Calculated properties

Compound, Symmetry, Case, expt., Method, Average volume per atom [A^3/atom]
TaMo2B2, "P4/mbm, No. 127", +0.8% biaxial strain in the (001) plane, -, r2SCAN, 12
Sr2Ta2O7, Cmc21, +2% biaxial strain in the (001) plane, unstrained Sr2Ta2O7 (Cmc21): volume 13.84 Å³/atom (diffraction), SevenNet-l3i5 (machine-learned potential), 15
Ti4NbW3Cu4, "P-1, No. 2", at 10 GPa, -, r2SCAN, 14
AsP, "C2/m, No. 12", at 0.5 GPa, -, PET-OMAD-S (machine-learned potential), 21